Relaxed structures from a DFT study of Ir on Si's site in HfSiO4 (I41/amd)

They can include metastable forms and reference structures, such as a clean host or a free molecule. Learned potentials proposed many of the starting structures, and made any amorphous part.

A periodic cell (Hf16IrO64Si15, charge -3), relaxed in DD-RSH-CAM:
96
Lattice="6.5812 -6.5812 5.9708 6.5812 6.5812 5.9708 -6.5812 -6.5812 5.9708" pbc="T T T"
O -1.193 -1.59 2.643
O 1.215 -1.6 2.648
Hf 3.421 1.645 3.574
Si 0.006 -1.612 3.719
O 3.338 -0.439 4.118
O 3.278 -2.837 4.151
O -0.013 -2.85 4.772
O 0.005 -0.469 4.851
Hf -0.104 -4.936 5.237
Si 3.298 -1.621 5.208
O -4.506 -4.934 5.464
O -2.185 -4.936 5.647
O 4.437 -4.937 5.585
O 4.365 1.646 5.602
O 2.049 -4.936 5.656
O 1.814 1.667 6.215
O 2.096 -1.609 6.282
O 4.501 -1.632 6.275
Si 3.286 -4.935 6.708
Hf 6.579 -1.722 6.662
Hf -0.005 -1.636 6.693
Hf 6.581 5.015 6.663
Si -3.552 -4.935 6.793
Si 3.252 1.65 6.792
O 6.599 -6.16 6.854
O 6.592 -3.707 6.853
O 0.015 -6.138 7.113
O 0.014 -3.733 7.113
O 6.538 0.438 7.14
O 6.538 2.856 7.142
O -3.043 -6.199 7.73
O -3.041 -3.672 7.73
O 3.326 -6.153 7.759
O 3.324 -3.716 7.757
O 3.42 0.424 7.845
O 3.432 2.87 7.849
Ir 7.429 -4.932 8.144
Hf -3.275 -8.212 8.2
Hf 3.315 -8.222 8.204
Si 0.087 -4.936 8.196
Hf 3.313 -1.647 8.203
Si 6.561 1.646 8.208
O -1.201 -8.161 8.593
O 1.217 -8.189 8.582
O -1.202 -1.708 8.595
O 1.215 -1.683 8.582
O 5.386 -1.697 8.616
O 7.794 -1.689 8.616
O -1.084 -4.937 9.304
O 1.284 -4.935 9.251
O 5.385 1.643 9.317
O 7.766 1.646 9.282
O 5.367 -4.932 9.506
Si 0.009 -8.175 9.649
Hf 3.458 -4.935 9.715
Si 0.009 -1.694 9.65
Si 6.587 -1.678 9.689
Hf 3.303 1.647 9.727
Hf 9.835 1.645 9.727
O 8.07 -4.965 9.901
O 3.3 -9.403 10.109
O 3.275 -7.016 10.113
O 3.274 -2.853 10.113
O 9.908 -2.855 10.091
O 3.297 -0.466 10.107
O 9.858 -0.456 10.12
O -0.019 -9.399 10.656
O -0.015 -0.471 10.658
O 6.57 -0.442 10.743
O 0.019 -7 10.755
O 0.018 -2.87 10.756
O 6.596 -2.823 10.818
Hf -0.034 -11.515 11.143
Si 3.295 -8.212 11.185
Hf -0.003 -4.935 11.209
Si 3.295 -1.657 11.184
Si 9.878 -1.671 11.179
Hf 6.507 -4.936 11.251
O 2.004 -4.934 11.673
O 4.408 -4.939 11.714
O 4.499 -8.178 12.248
O 4.501 -1.691 12.245
O 11.084 -1.658 12.243
O 2.095 -8.235 12.259
O 8.679 -1.677 12.256
O 2.096 -1.636 12.26
Si 3.199 -4.936 12.739
Hf 6.577 -1.655 12.663
O 6.4 -6.185 13.155
O 6.388 -3.684 13.156
O 3.219 -6.147 13.801
O 3.222 -3.724 13.8
Hf 3.304 -8.24 14.171
Si 6.531 -4.934 14.16
O 7.777 -4.931 15.166
O 5.33 -4.938 15.25

A periodic cell (Hf16IrO64Si15, charge -4, net moment 1 μB), relaxed in DD-RSH-CAM with forces of up to 0.14 eV/Å left:
96
Lattice="6.5812 -6.5812 5.9708 6.5812 6.5812 5.9708 -6.5812 -6.5812 5.9708" pbc="T T T"
O 2.345 0.734 2.147
O -1.26 -1.629 2.702
O 1.166 -1.637 2.669
Si -0.03 -1.601 3.743
Hf 3.108 1.734 3.82
O 3.274 -2.802 4.197
O 3.318 -0.378 4.179
O 0.002 -2.815 4.82
O -0.049 -0.442 4.876
Hf -0.053 -4.888 5.243
Si 3.288 -1.595 5.237
O 4.462 -4.871 5.647
O -2.097 -4.693 5.593
O -4.428 -5.023 5.665
O 2.07 -4.882 5.666
O 2.052 1.692 5.719
O 4.469 1.697 5.707
O 2.076 -1.576 6.308
O 4.477 -1.604 6.33
Si 3.284 -4.892 6.736
Hf 6.572 -1.738 6.721
Hf -0.013 -1.602 6.728
Hf 6.551 5.014 6.68
Si -3.244 -5.104 6.828
Si 3.27 1.686 6.778
O 6.431 -6.228 6.969
O 6.685 -3.654 7.034
O -2.412 -6.481 7.125
O 0.13 -6.08 7.136
O -0.019 -3.686 7.169
O 6.557 0.448 7.165
O 6.552 2.867 7.15
O 3.3 -6.099 7.812
O -3.169 -3.75 7.82
O 3.277 -3.681 7.794
O 3.273 0.467 7.833
O 3.259 2.899 7.835
Hf 3.255 -8.182 8.227
Hf -3.325 -7.99 8.152
Si -0.004 -4.907 8.242
Hf 3.288 -1.618 8.229
Si 6.558 1.662 8.218
O -1.23 -8.205 8.631
O 1.184 -8.152 8.643
O -1.23 -1.644 8.624
O 1.192 -1.637 8.612
Ir 7.174 -5.196 8.743
O 5.363 -1.681 8.663
O 7.787 -1.592 8.67
O -1.216 -4.949 9.309
O 1.199 -4.895 9.316
O 5.345 1.682 9.281
O 7.744 1.664 9.322
O 5.323 -4.822 9.508
Si -0.028 -8.186 9.703
Si -0.014 -1.648 9.684
Si 6.573 -1.633 9.728
Hf 9.863 1.724 9.73
Hf 3.368 -4.894 9.754
Hf 3.276 1.686 9.796
O 3.222 -9.37 10.125
O 3.164 -2.823 10.086
O 9.819 -2.783 10.148
O 3.266 -6.981 10.153
O 3.378 -0.441 10.153
O 9.86 -0.385 10.157
O -0.02 -9.398 10.741
O -0.004 -0.436 10.705
O -0.024 -6.992 10.783
O -0.029 -2.845 10.763
O 6.488 -0.397 10.783
O 6.645 -2.769 10.86
Si 3.273 -8.19 11.216
Hf -0.035 -4.929 11.21
Hf 6.494 -4.853 11.237
Si 3.309 -1.669 11.206
Si 9.826 -1.581 11.224
Hf 0.019 -11.501 11.377
O 2.023 -4.898 11.672
O 4.417 -4.915 11.731
O 4.513 -2.045 12.183
O 2.088 -8.197 12.303
O 4.483 -8.187 12.279
O 2.09 -1.575 12.262
O 8.627 -1.574 12.299
O 11.031 -1.646 12.287
Hf 6.489 -1.588 12.71
Si 3.203 -4.884 12.77
O 6.567 -6.119 13.182
O 6.606 -3.672 13.194
O 3.23 -6.12 13.812
O 3.183 -3.68 13.841
Hf 3.273 -8.247 14.189
Si 6.574 -4.896 14.248
O 5.332 -4.896 15.266
O 7.79 -4.911 15.306

A periodic cell (Hf16IrO64Si15, charge -5), relaxed in DD-RSH-CAM with forces of up to 0.17 eV/Å left:
96
Lattice="6.5812 -6.5812 5.9708 6.5812 6.5812 5.9708 -6.5812 -6.5812 5.9708" pbc="T T T"
O 1.153 -1.686 2.636
O -1.255 -1.719 2.671
Si -0.041 -1.695 3.719
Hf 3.159 1.592 3.742
O 3.215 -2.9 4.138
O 3.258 -0.507 4.144
O -0.056 -2.905 4.782
O -0.035 -0.522 4.814
Hf 0.032 -5.045 5.158
Si 3.21 -1.714 5.212
O 1.934 -5.145 5.44
O 4.447 -4.938 5.542
O -4.486 -5.029 5.557
O -2.124 -4.953 5.635
O 4.462 1.594 5.638
O 2.068 1.614 5.702
O 2.029 -1.688 6.289
O 4.424 -1.707 6.266
Hf 6.469 -1.862 6.632
Si -3.334 -4.986 6.697
Hf -0.071 -1.715 6.68
Si 3.277 1.628 6.734
Hf 6.535 4.933 6.663
O 6.448 -6.286 6.902
O -0.049 -6.221 7.149
O -0.011 -3.8 7.103
O 6.52 0.367 7.065
O 6.471 2.792 7.061
Si 4.412 -4.809 7.156
Ir 6.577 -4.435 7.657
O -3.328 -6.207 7.755
O -3.34 -3.784 7.774
O 3.269 0.41 7.788
O 3.276 2.843 7.795
O 3.646 -6.118 7.858
O 3.422 -3.719 7.868
Si 6.489 1.584 8.126
Hf -3.344 -8.292 8.213
Hf 3.285 -8.173 8.192
Si -0.011 -4.995 8.185
Hf 3.303 -1.687 8.233
O 7.271 -2.726 8.296
O -1.256 -1.791 8.547
O -1.252 -8.298 8.596
O 1.188 -8.256 8.584
O 1.177 -1.758 8.576
O 5.326 -1.5 8.634
O 8.075 -0.901 9.237
O 5.293 1.582 9.214
O 7.684 1.727 9.162
O -1.227 -4.988 9.252
O 1.192 -5.005 9.258
O 7.833 -5.076 9.41
Si -0.029 -8.282 9.637
O 5.235 -4.955 9.586
Si -0.053 -1.775 9.614
Si 6.686 -1.679 9.595
Hf 3.261 1.62 9.698
Hf 3.318 -4.967 9.819
Hf 9.713 1.519 9.837
O 3.211 -9.461 10.123
O 3.18 -7.068 10.139
O 9.79 -2.882 10.142
O 3.226 -0.471 10.123
O 3.22 -2.866 10.156
O 10.255 -0.493 10.171
O -0.008 -0.563 10.642
O -0.02 -9.492 10.704
O -0.053 -7.082 10.7
O -0.045 -2.95 10.712
O 6.63 -2.839 10.783
O 6.317 -0.519 10.819
Hf -0.029 -11.65 11.105
Hf 6.546 -4.964 11.073
Si 3.211 -8.269 11.211
Hf -0.05 -5.018 11.155
Si 3.24 -1.662 11.205
Si 9.883 -1.652 11.194
O 2.011 -4.987 11.661
O 4.421 -4.977 11.768
O 4.438 -8.262 12.23
O 2.009 -8.249 12.291
O 11.049 -1.792 12.297
O 2.029 -1.676 12.257
O 4.419 -1.714 12.293
O 8.672 -1.56 12.258
Hf 6.534 -1.678 12.59
Si 3.196 -4.98 12.772
O 6.547 -6.22 13.095
O 6.56 -3.761 13.071
O 3.218 -6.196 13.81
O 3.166 -3.741 13.779
Si 6.529 -4.981 14.123
Hf 3.106 -8.264 14.257
O 5.331 -4.956 15.186
O 7.773 -4.982 15.169

A periodic cell (Hf16IrO64Si15, charge -1, net moment 2 μB), relaxed in DD-RSH-CAM:
96
Lattice="6.5812 -6.5812 5.9708 6.5812 6.5812 5.9708 -6.5812 -6.5812 5.9708" pbc="T T T"
O -1.178 -1.579 2.622
O 1.223 -1.619 2.681
Si -0.002 -1.626 3.729
Hf 3.275 1.619 3.793
O 3.343 -0.459 4.143
O 3.306 -2.866 4.171
O -0.008 -2.859 4.782
O -0.098 -0.475 4.859
Hf 0.001 -4.936 5.225
Si 3.289 -1.648 5.224
O 4.462 -5.034 5.591
O -4.461 -4.839 5.59
O -2.077 -4.928 5.667
O 2.078 -4.945 5.667
O 4.518 1.637 5.664
O 2.113 1.674 5.764
O 2.07 -1.631 6.277
O 4.477 -1.594 6.306
Si -3.31 -4.935 6.72
Si 3.31 -4.938 6.72
Hf -0.019 -1.662 6.7
Hf 6.555 -1.662 6.657
Hf 6.607 4.952 6.657
O 6.88 -6.198 6.81
O 6.283 -3.674 6.81
Si 3.339 1.656 6.771
O 0.004 -6.135 7.121
O -0.004 -3.738 7.121
O 6.574 0.438 7.144
O 6.59 2.852 7.144
O -3.316 -6.159 7.769
O 3.358 -6.115 7.828
O -3.357 -3.758 7.828
O 3.317 -3.714 7.768
O 3.333 0.446 7.836
O 3.362 2.873 7.827
Hf -3.29 -8.227 8.211
Hf 3.318 -8.2 8.209
Si 0.001 -4.936 8.206
Ir 6.582 -4.936 8.21
Hf 3.291 -1.646 8.209
Si 6.582 1.645 8.214
O -1.198 -8.185 8.584
O 1.228 -8.155 8.594
O -1.227 -1.717 8.594
O 1.199 -1.689 8.584
O 7.76 -1.712 8.592
O 5.359 -1.673 8.652
O -1.207 -4.944 9.276
O 1.207 -4.928 9.276
O 5.383 1.649 9.3
O 7.78 1.641 9.3
Si 0.012 -8.179 9.649
O 7.843 -5.237 9.61
O 5.32 -4.637 9.61
Si -0.011 -1.694 9.649
Si 6.584 -1.665 9.7
Hf 9.856 1.625 9.722
Hf 3.307 1.665 9.72
Hf 3.308 -4.91 9.762
O 3.318 -9.4 10.1
O 3.301 -7.001 10.14
O 9.862 -2.872 10.14
O 3.239 -2.832 10.114
O 9.846 -0.472 10.1
O 3.276 -0.426 10.142
O 0.029 -9.405 10.656
O -0.028 -0.468 10.656
O -0.007 -7.001 10.757
O 0.008 -2.872 10.757
O 6.68 -2.817 10.83
O 6.589 -0.433 10.753
Hf 0 -11.518 11.111
Si 3.282 -8.218 11.196
Hf 0 -4.936 11.195
Si 9.881 -1.654 11.195
Si 3.293 -1.644 11.196
Hf 6.582 -4.937 11.28
O 2.065 -4.929 11.633
O 4.468 -4.965 11.735
O 4.511 -1.661 12.249
O 4.464 -8.254 12.291
O 2.065 -8.236 12.251
O 2.105 -1.697 12.278
O 8.699 -1.619 12.29
O 11.098 -1.636 12.25
Si 3.243 -4.948 12.742
Hf 6.602 -1.629 12.67
O 6.578 -6.159 13.135
O 6.585 -3.714 13.135
O 3.219 -6.164 13.797
O 3.248 -3.738 13.807
Hf 3.265 -8.254 14.182
Si 6.582 -4.936 14.181
O 5.359 -4.94 15.226
O 7.804 -4.933 15.226

A periodic cell (Hf16IrO64Si15, charge +1, net moment 2 μB), relaxed in DD-RSH-CAM:
96
Lattice="6.5812 -6.5812 5.9708 6.5812 6.5812 5.9708 -6.5812 -6.5812 5.9708" pbc="T T T"
O -1.194 -1.591 2.643
O 1.195 -1.591 2.644
Si 0 -1.626 3.734
Hf 3.365 1.645 3.77
O 3.287 -2.841 4.146
O 3.3 -0.43 4.158
O 0 -2.849 4.79
O 0 -0.442 4.838
Hf 0 -4.936 5.225
Si 3.295 -1.642 5.225
O -4.495 -4.936 5.613
O 4.495 -4.937 5.613
O -2.087 -4.936 5.659
O 2.088 -4.937 5.659
O 2.109 1.645 5.709
O 4.52 1.645 5.655
O 2.096 -1.65 6.304
O 4.507 -1.637 6.292
Si -3.31 -4.937 6.715
Si 3.311 -4.937 6.715
Hf 0 -1.666 6.705
Hf 6.582 -1.571 6.679
Hf 6.582 4.862 6.68
Si 3.324 1.645 6.75
O 6.584 -6.154 6.888
O 6.579 -3.717 6.887
O 0 -6.137 7.119
O 0 -3.736 7.119
O 6.582 0.449 7.146
O 6.582 2.841 7.147
O -3.344 -6.131 7.806
O 3.345 -6.131 7.806
O -3.345 -3.742 7.806
O 3.345 -3.742 7.806
O 3.334 0.436 7.815
O 3.334 2.853 7.815
Hf -3.293 -8.224 8.21
Hf 3.294 -8.224 8.21
Si 0 -4.936 8.19
Ir 6.582 -4.935 8.21
Hf 3.294 -1.649 8.21
Si 6.582 1.645 8.23
O -1.208 -8.184 8.605
O 1.209 -8.183 8.605
O -1.208 -1.689 8.606
O 1.209 -1.689 8.606
O 5.387 -1.7 8.614
O 7.776 -1.7 8.614
O -1.195 -4.936 9.274
O 1.196 -4.936 9.274
O 5.381 1.645 9.301
O 7.782 1.645 9.301
O 5.363 -4.936 9.532
O 7.8 -4.942 9.532
Si 0 -8.194 9.67
Hf 3.217 -4.936 9.741
Si 0 -1.678 9.67
Si 6.582 -1.666 9.705
Hf 3.312 1.645 9.716
Hf 9.852 1.645 9.715
O 3.295 -9.422 10.116
O 3.282 -7.011 10.129
O 3.282 -2.862 10.129
O 9.881 -2.862 10.129
O 3.295 -0.45 10.116
O 9.868 -0.451 10.116
O 0 -9.409 10.711
O 0 -0.464 10.712
O 0 -6.998 10.765
O 0 -2.875 10.765
O 6.582 -2.851 10.807
O 6.582 -0.443 10.761
Hf 0 -11.517 11.046
Si 3.287 -8.223 11.195
Hf 0 -4.936 11.195
Si 3.287 -1.649 11.195
Si 9.876 -1.65 11.195
Hf 6.582 -4.937 11.345
O 2.062 -4.936 11.626
O 4.473 -4.936 11.68
O 2.075 -8.218 12.262
O 4.486 -8.231 12.275
O 2.075 -1.655 12.262
O 11.088 -1.655 12.262
O 4.487 -1.642 12.274
O 8.677 -1.642 12.275
Si 3.258 -4.936 12.721
Hf 6.582 -1.625 12.676
O 6.582 -6.153 13.134
O 6.582 -3.72 13.134
O 3.248 -6.145 13.785
O 3.247 -3.728 13.786
Hf 3.288 -8.23 14.181
Si 6.582 -4.936 14.181
O 5.365 -4.936 15.228
O 7.798 -4.936 15.228

A periodic cell (Hf16IrO64Si15, charge +2, net moment 3 μB), relaxed in DD-RSH-CAM:
96
Lattice="6.5812 -6.5812 5.9708 6.5812 6.5812 5.9708 -6.5812 -6.5812 5.9708" pbc="T T T"
O -1.192 -1.603 2.665
O 1.193 -1.603 2.665
O 1.241 1.187 3.483
Si 0 -1.677 3.755
Hf 3.377 1.633 3.765
O 3.271 -2.849 4.149
O 3.302 -0.438 4.164
O 0 -2.914 4.79
O 0 -0.543 4.919
Hf 0 -4.947 5.22
Si 3.282 -1.65 5.23
O -4.515 -4.932 5.64
O 4.516 -4.932 5.64
O -2.088 -4.934 5.663
O 2.089 -4.934 5.663
O 2.087 1.659 5.674
O 4.504 1.667 5.652
O 2.089 -1.675 6.325
O 4.499 -1.622 6.277
Hf 6.582 -1.461 6.644
Si -3.31 -4.943 6.723
Si 3.311 -4.943 6.723
Si 3.299 1.658 6.738
Hf 6.582 4.929 6.734
Hf 0 -1.69 6.765
O 6.581 -3.558 7.005
O 0.001 -6.117 7.136
O 6.582 -5.976 7.105
O 0 -3.734 7.123
O 6.582 0.539 7.102
O 6.582 2.906 7.181
O -3.272 -6.147 7.799
O 3.272 -6.147 7.799
O -3.397 -3.757 7.828
O 3.398 -3.756 7.828
O 3.286 0.45 7.805
O 3.327 2.856 7.813
Hf -3.302 -8.228 8.221
Hf 3.303 -8.228 8.222
Si 0 -4.911 8.209
Hf 3.292 -1.631 8.206
Si 6.582 1.682 8.236
Ir 6.582 -4.679 8.379
O 5.37 -1.537 8.537
O 7.793 -1.537 8.537
O -1.204 -8.171 8.637
O 1.205 -8.171 8.637
O -1.204 -1.646 8.652
O 1.204 -1.646 8.652
O -1.194 -4.896 9.287
O 1.195 -4.896 9.287
O 5.388 1.606 9.315
O 7.776 1.606 9.315
O 5.342 -5.394 9.454
Si 6.582 -1.717 9.568
Si 0 -8.161 9.706
Hf 3.205 -4.948 9.736
Si 0 -1.605 9.726
Hf 3.301 1.645 9.713
Hf 9.862 1.645 9.713
O 6.581 -3.304 9.994
O 3.312 -9.43 10.119
O 3.28 -7.019 10.135
O 3.324 -2.857 10.124
O 9.839 -2.857 10.124
O 3.3 -0.442 10.133
O 9.863 -0.442 10.133
O 0 -9.366 10.748
O 0 -6.936 10.755
O 0 -2.806 10.814
O 6.582 -0.732 10.832
O 0 -0.393 10.797
Hf 0 -11.449 11.092
Si 3.3 -8.232 11.2
Hf 0 -4.861 11.213
Si 3.307 -1.651 11.206
Si 9.856 -1.651 11.206
Hf 6.582 -5.106 11.325
O 2.078 -4.914 11.623
O 4.495 -4.923 11.645
O 2.083 -8.203 12.248
O 4.493 -8.256 12.296
O 4.518 -1.697 12.28
O 8.645 -1.698 12.28
O 2.09 -1.629 12.28
O 11.073 -1.628 12.28
Si 3.283 -4.924 12.709
Hf 6.582 -1.573 12.798
O 6.582 -3.705 13.024
O 6.582 -6.137 13.162
O 3.296 -6.132 13.776
O 3.255 -3.726 13.784
Hf 3.29 -8.212 14.177
Si 6.582 -4.872 14.165
O 5.378 -4.864 15.233
O 7.785 -4.864 15.233

A periodic cell (Hf16IrO64Si15, charge -2, net moment 1 μB), relaxed in HSE06 with forces of up to 0.20 eV/Å left:
96
Lattice="6.5812 -6.5812 5.9708 6.5812 6.5812 5.9708 -6.5812 -6.5812 5.9708" pbc="T T T"
O 0.419 0.268 0.76
O -1.194 -1.663 2.632
O 1.248 -1.677 2.664
Si 0.018 -1.619 3.709
Hf 3.186 1.631 3.739
O 3.316 -0.45 4.137
O 3.321 -2.872 4.17
O 0.014 -2.854 4.783
O -0.036 -0.447 4.833
Hf 0.019 -4.933 5.225
Si 3.307 -1.647 5.224
O 4.52 -4.983 5.626
O -4.42 -4.847 5.556
O 2.105 -4.964 5.671
O -2.04 -4.939 5.666
O 2.097 1.647 5.716
O 4.516 1.631 5.65
O 2.085 -1.631 6.283
O 4.506 -1.639 6.308
Hf 6.623 4.909 6.624
Si -3.291 -4.938 6.709
Si 3.34 -4.93 6.735
Hf 6.589 -1.786 6.695
Hf 0.001 -1.655 6.686
Si 3.325 1.639 6.742
O 6.567 -3.74 6.925
O 0.01 -6.148 7.119
O 0.015 -3.738 7.115
O 6.6 2.815 7.134
O 6.582 0.386 7.15
O -3.325 -6.17 7.76
O 3.421 -6.136 7.821
O -3.322 -3.741 7.798
O 3.283 -3.707 7.783
O 3.332 0.426 7.817
O 3.337 2.861 7.806
Hf -3.289 -8.236 8.203
Hf 3.325 -8.22 8.212
Ir 6.261 -5.377 8.246
Si -0.014 -4.943 8.211
Hf 3.304 -1.661 8.213
Si 6.598 1.606 8.208
O -1.201 -8.201 8.594
O 1.24 -8.174 8.602
O -1.226 -1.755 8.569
O 1.215 -1.705 8.572
O 7.799 -1.695 8.623
O 5.366 -1.695 8.66
O -1.239 -4.954 9.266
O 1.203 -4.957 9.276
O 5.387 1.639 9.294
O 7.8 1.631 9.309
O 7.779 -4.969 9.477
Si -0.008 -1.722 9.631
Si 0.015 -8.203 9.664
O 5.246 -4.537 9.678
Si 6.599 -1.669 9.707
Hf 9.887 1.626 9.731
Hf 3.317 1.653 9.709
Hf 3.305 -4.912 9.798
O 3.325 -9.422 10.095
O 3.306 -7.008 10.128
O 9.876 -2.871 10.131
O 3.214 -2.835 10.112
O 9.889 -0.458 10.117
O 3.296 -0.423 10.136
O -0.057 -0.481 10.613
O 0.029 -9.44 10.672
O 0.015 -2.909 10.744
O 0 -7.02 10.763
O 6.597 -0.417 10.753
O 6.696 -2.795 10.866
Hf 0.062 -11.533 11.185
Si 3.298 -8.228 11.189
Hf -0.019 -4.984 11.196
Hf 6.566 -4.9 11.212
Si 9.893 -1.657 11.197
Si 3.308 -1.649 11.193
O 2.053 -4.947 11.64
O 4.475 -4.991 11.786
O 2.087 -8.235 12.257
O 4.499 -8.241 12.268
O 2.123 -1.751 12.274
O 4.532 -1.661 12.252
O 11.11 -1.665 12.26
O 8.703 -1.608 12.294
Hf 6.609 -1.635 12.68
Si 3.229 -4.962 12.762
O 6.589 -6.179 13.131
O 6.602 -3.713 13.136
O 3.205 -6.182 13.82
O 3.24 -3.742 13.823
Hf 3.276 -8.261 14.175
Si 6.585 -4.951 14.182
O 5.355 -4.942 15.229
O 7.822 -4.948 15.226

A periodic cell (Hf16IrO64Si15, charge -2, net moment 1 μB), relaxed in DD-RSH-CAM with forces of up to 0.25 eV/Å left:
96
Lattice="6.5812 -6.5812 5.9708 6.5812 6.5812 5.9708 -6.5812 -6.5812 5.9708" pbc="T T T"
O 0.375 0.269 0.759
O -1.181 -1.646 2.634
O 1.24 -1.673 2.663
Si 0.022 -1.637 3.713
Hf 3.188 1.63 3.751
O 3.314 -0.459 4.139
O 3.314 -2.866 4.171
O 0.016 -2.859 4.785
O -0.027 -0.469 4.827
Hf 0.017 -4.942 5.226
Si 3.305 -1.65 5.223
O 4.507 -4.975 5.634
O -4.413 -4.855 5.564
O 2.109 -4.967 5.675
O -2.048 -4.941 5.669
O 2.113 1.644 5.723
O 4.515 1.631 5.66
O 2.093 -1.635 6.282
O 4.496 -1.641 6.303
Hf 6.625 4.91 6.613
Si -3.289 -4.939 6.712
Si 3.332 -4.927 6.735
Hf 6.587 -1.778 6.682
Hf 0.002 -1.655 6.688
Si 3.331 1.639 6.746
O 6.559 -3.724 6.901
O 0.009 -6.143 7.122
O 0.016 -3.747 7.118
O 6.586 0.402 7.149
O 6.603 2.812 7.134
O -3.323 -6.162 7.762
O 3.43 -6.12 7.823
O -3.32 -3.751 7.801
O 3.283 -3.715 7.787
O 3.333 0.434 7.819
O 3.337 2.855 7.808
Hf -3.289 -8.236 8.205
Hf 3.326 -8.22 8.21
Si -0.012 -4.944 8.211
Hf 3.304 -1.657 8.211
Si 6.598 1.611 8.208
Ir 6.248 -5.367 8.255
O -1.195 -8.199 8.591
O 1.233 -8.174 8.597
O -1.219 -1.753 8.567
O 1.208 -1.701 8.572
O 7.793 -1.695 8.62
O 5.375 -1.686 8.654
O -1.227 -4.952 9.266
O 1.197 -4.957 9.275
O 5.393 1.643 9.29
O 7.792 1.628 9.307
O 7.781 -4.986 9.496
Si -0.009 -1.721 9.627
Si 0.015 -8.197 9.657
O 5.24 -4.574 9.696
Si 6.599 -1.67 9.702
Hf 9.89 1.625 9.73
Hf 3.314 1.652 9.707
Hf 3.307 -4.908 9.807
O 3.326 -9.416 10.096
O 3.299 -7.02 10.127
O 9.872 -2.865 10.134
O 3.225 -2.825 10.113
O 9.888 -0.464 10.119
O 3.297 -0.43 10.138
O -0.056 -0.491 10.611
O 0.029 -9.425 10.661
O 0.02 -2.901 10.736
O -0.001 -7.021 10.753
O 6.593 -0.428 10.75
O 6.691 -2.792 10.855
Hf 0.06 -11.526 11.186
Si 3.298 -8.228 11.187
Hf -0.017 -4.981 11.195
Hf 6.572 -4.904 11.213
Si 9.895 -1.657 11.197
Si 3.309 -1.648 11.193
O 2.063 -4.945 11.648
O 4.469 -4.982 11.791
O 4.524 -1.659 12.249
O 2.095 -8.238 12.255
O 4.493 -8.245 12.264
O 2.13 -1.739 12.271
O 11.104 -1.667 12.257
O 8.712 -1.606 12.292
Hf 6.609 -1.638 12.677
Si 3.232 -4.962 12.764
O 6.59 -6.171 13.131
O 6.604 -3.72 13.137
O 3.214 -6.176 13.819
O 3.239 -3.749 13.825
Hf 3.276 -8.261 14.175
Si 6.587 -4.95 14.181
O 5.362 -4.942 15.224
O 7.815 -4.948 15.227

A periodic cell (Hf16IrO64Si15, charge -2, atomic moments summing to 0.9 μB), relaxed in r2SCAN:
96
Lattice="6.5812 -6.5812 5.9708 6.5812 6.5812 5.9708 -6.5812 -6.5812 5.9708" pbc="T T T"
O -1.191 -1.614 2.653
O 1.246 -1.636 2.677
Si 0.017 -1.648 3.738
Hf 3.35 1.597 3.817
O 3.312 -0.479 4.123
O 3.337 -2.904 4.196
O -0.002 -2.887 4.795
O -0.01 -0.479 4.856
Hf 0.006 -4.955 5.211
Si 3.283 -1.653 5.232
O 4.403 -5.221 5.526
O -2.055 -4.963 5.649
O -4.469 -4.936 5.616
O 2.048 -4.943 5.661
O 4.56 1.609 5.682
O 2.118 1.612 5.758
O 2.057 -1.665 6.296
O 4.463 -1.458 6.307
Hf 6.533 -1.736 6.634
Si -3.281 -4.97 6.728
Si 3.309 -4.97 6.707
O 5.748 -3.577 6.669
Hf 0.003 -1.653 6.724
Hf 6.604 5.076 6.738
Si 3.35 1.632 6.775
O 0.012 -6.162 7.106
O 6.646 -6.058 7.06
O 0.005 -3.728 7.133
O 6.596 2.884 7.142
O 6.624 0.406 7.159
O -3.246 -6.192 7.79
O 3.324 -6.16 7.814
O -3.224 -3.748 7.803
O 3.289 -3.718 7.75
O 3.365 2.873 7.824
O 3.323 0.429 7.864
Ir 7.062 -4.279 7.996
Hf -3.266 -8.24 8.219
Hf 3.327 -8.216 8.214
Si 0.05 -4.951 8.209
Hf 3.292 -1.655 8.21
Si 6.587 1.651 8.201
O -1.182 -8.229 8.618
O 1.261 -8.14 8.572
O 7.729 -2.085 8.607
O -1.22 -1.666 8.632
O 1.217 -1.657 8.623
O 5.332 -1.62 8.641
O -1.162 -4.964 9.292
O 1.266 -4.946 9.28
O 5.377 1.638 9.297
O 7.801 1.654 9.294
O 5.397 -4.876 9.421
O 7.977 -5.059 9.541
Si 0.065 -8.189 9.662
Hf 3.441 -4.938 9.707
Si 0.005 -1.664 9.709
Si 6.539 -1.734 9.705
Hf 3.288 1.636 9.727
Hf 9.865 1.597 9.707
O 3.306 -9.439 10.125
O 3.311 -7.018 10.139
O 3.294 -2.865 10.118
O 9.948 -2.904 10.144
O 9.751 -0.513 10.055
O 3.287 -0.439 10.141
O 0.206 -9.426 10.669
O 6.655 -0.46 10.713
O 0.018 -7.003 10.771
O 0.017 -2.873 10.78
O -0.005 -0.441 10.764
O 6.55 -2.869 10.856
Hf 6.606 -4.975 11.145
Hf -0.053 -11.5 11.25
Si 3.293 -8.233 11.212
Hf 0.058 -4.927 11.203
Si 3.297 -1.66 11.205
Si 9.887 -1.674 11.194
O 2.093 -4.939 11.629
O 4.529 -4.968 11.687
O 4.511 -8.252 12.291
O 2.093 -8.233 12.311
O 2.091 -1.661 12.292
O 4.522 -1.657 12.275
O 8.681 -1.68 12.273
O 11.107 -1.613 12.266
Si 3.292 -4.957 12.715
Hf 6.606 -1.67 12.682
O 6.578 -6.18 13.128
O 6.617 -3.711 13.141
O 3.26 -6.187 13.784
O 3.288 -3.735 13.791
Hf 3.311 -8.281 14.182
Si 6.599 -4.948 14.188
O 7.826 -4.965 15.246
O 5.359 -4.935 15.244
